## FeMn2S4 [Cm], point defect Ge(Mn) (6-fold site), 1 in every 8 substituted
DFT-PBEsol results
density of states within about 0.4 eV of the Fermi energy: 0.654 states/eV per atom
spin polarisation near the Fermi level: -15.96 %
total spin moment per cell: 3.091 μB
maximum local spin moment: 3.431 μB

## CoPt [P-3m1]
DFT-HSE06 results
remark: doubtful: it includes the strain energy of another functional's geometry
ΔH_f: -0.26 eV atom⁻¹
measured: CoPt (P4/mmm): formation enthalpy = -25 kJ/mol (thermochemical compilation)

## MoRhPt [I4mm], point defect Vac(Pt)⁰, 27-atom cell, chemical potentials of the pure elements
DFT-HSE06 results
remark: doubtful: it includes the strain energy of another functional's geometry
formation enthalpy: 3.02 eV

## Sc6RuTe2 [P31m], I substituting for Te, 1 in 6
DFT-HSE06 results
density of states within about 0.4 eV of the Fermi energy: 0.650 states/eV per atom

## Nb6WPd [I4/mmm], (100) facet, 9.2 Å thick film
DFT-HSE06 results
density of states within about 0.2 eV of the Fermi energy: 0.853 states/eV per atom

## AlB2As3 [I-4m2], (100) facet, 5.3 Å thick film
DFT-HSE06 results
theoretical VBM–CBM gap: 0.00 eV

## ScPb2BiO6 [P2_1/c]
DFT-PBEsol results
remark: doubtful
conduction-band effective mass: 0.54 m0

## H2HgNBr [Pmma]
rev-vdW-DF2 results
conduction-band effective mass: 0.49 m0

## BaAuZnIn [R3m], (11-20) facet, 9.1 Å thick film
DFT-r2SCAN results
average nearest-neighbor distance: 2.840 Å
height difference between the highest and lowest nuclei in the film: 7.577 Å
minimum interatomic distance: 2.595 Å

## Ti5Ru4Al [P4/mmm], (110) facet, 8.7 Å thick film
DFT-PBEsol results
surface formation energy: 2.51 J m⁻²

## Cs2Li3Br5 [C2/m], (010) facet, 6.5 Å thick film
SOGGA results
E_vac − E_CBM: 1.66 eV

## Co2PtNi2, (001) film, about 8 Å thick ({110} on the underlying tetragonal axes), with Pd for the outermost Co
DFT-r2SCAN results
vacuum work function: 4.35 eV

## GeSiO4 [P2_1/c], point defect Vac(Ge)⁰, 36-atom cell, chemical potentials of the pure elements
DFT-r2SCAN results
formation enthalpy: 11.86 eV

## CaFeO3 (calcium ferrate(IV)) [Pnma], (100) facet, 7.9 Å thick film
DFT-r2SCAN results
vacuum work function: 5.97 eV

## Sc2W2C3 [C2/m], (001) facet, 5.2 Å thick film
HSE12 results
density of states within about 0.2 eV of the Fermi energy: 0.223 states/eV per atom

## SrCuO4 [P-1]
DFT-HSE06 results
theoretical VBM–CBM gap: 2.45 eV

## VSi2 [P3212], Zr substituting for V, 1 in 9
MS-PBEl results
remark: doubtful: it includes the strain energy of another functional's geometry
substitution energy E_sub: 0.55 eV

## TlBr (thallous bromide) [P6_3/mmc], point defect Zn(Tl), 1 in every 18 substituted
r2SCAN+rVV10 results
substitution energy E_sub: 1.80 eV

## Al2V2O7 [C2/c]
MACE-MPA-0 (machine-learned potential) results
G_H: 43.48 GPa
polycrystalline Young's modulus (Hill): 115.3 GPa
Poisson's ratio (Hill): 0.326
polycrystalline longitudinal elastic wave velocity v_l: 7.011 km s⁻¹
transverse sound velocity v_t of the polycrystalline aggregate: 3.559 km s⁻¹
θ_D from elastic constants: 522.0 K

## ScRhGaAl4 [P4/mmm], point defect Vac(Al)⁰, 28-atom cell, chemical potentials of the pure elements
DFT-r2SCAN results
formation enthalpy: 1.86 eV

## La4AsTe7 [P-4m2], point defect Te(i)⁰, 24-atom cell, chemical potentials of the pure elements
PET-OMat-S (machine-learned potential) results
formation enthalpy: 3.31 eV

## α-silicon nitride, point defect Se(Si) (site 1 of 2), 1 in every 12 substituted
SOGGA results
substitution energy E_sub: 7.49 eV

## Ta6CoSn2 [P31m], point defect Bi(Sn), 1 in every 6 substituted
rev-vdW-DF2 results
remark: doubtful: it includes the strain energy of another functional's geometry
substitution energy E_sub: 1.11 eV

## NiCu4Al5 [P4/mmm], (101) facet, 11.6 Å thick film
mBEEF results
density of states within about 0.2 eV of the Fermi energy: 0.296 states/eV per atom

## Mg5AgSn4 [P4/mmm], (110) facet, 4.7 Å thick film
DFT-r2SCAN results
vacuum work function: 4.06 eV

## Fe3Ir [Pmmn], (100) facet, 6.0 Å thick film
DFT-HSE06 results
remark: doubtful
density of states within about 0.2 eV of the Fermi energy: 0.341 states/eV per atom

## LaRh3Ga2 [P6/mmm], point defect Vac(La)⁰, 36-atom cell, chemical potentials of the pure elements
PET-OMAD-S (machine-learned potential) results
formation enthalpy: 4.02 eV

## ZrVSnSe6 [Cm]
HSE06+D3(BJ) results
remark: doubtful: it includes the strain energy of another functional's geometry
ΔH_f: -0.87 eV atom⁻¹

## Ir5Rh4 [Immm], (010) facet, 8.1 Å thick film
DFT-r2SCAN results
density of states within about 0.2 eV of the Fermi energy: 1.320 states/eV per atom

## Au3Sb2 [R-3m]
rev-vdW-DF2 results
density of states within about 0.2 eV of the Fermi energy: 0.428 states/eV per atom

## Ta3B2 [P4/mbm], point defect Ti(Ta) (12-fold site), 1 in every 18 substituted
rMS-RPBEl results
density of states within about 0.4 eV of the Fermi energy: 0.320 states/eV per atom

## FeCo2S4 [I4_1/amd], point defect Cr(Fe), 1 in every 4 substituted
DFT-HSE06 results
remark: doubtful: the cells may be in different spin or electronic states, so their differences needn't come from the stated change
density of states within about 0.4 eV of the Fermi energy: 0.326 states/eV per atom